Calculated properties

DFT-PBEsol gives Al1 Ga1 In2 O6 in #8 a theoretical smallest direct gap of 1.975 eV. DFT-HSE06 predicts that Cd5 S2 Se1 Te2 in #160 has a theoretical smallest direct gap of 0.858 eV. DFT-PBE gives In1 O7 Sc1 Si2 in #5 (under +2.25% shear between [010] and [001]) a theoretical smallest direct gap of 3.650 eV. HSE06@PBE predicts that Cs2Pb2Cl3Br3 in Pmmm has a theoretical smallest direct gap of 2.098 eV. As measured, CsPbBr1.5Cl1.5 (alloy, Pnma) has a band gap of 2.6 eV (diffuse reflectance).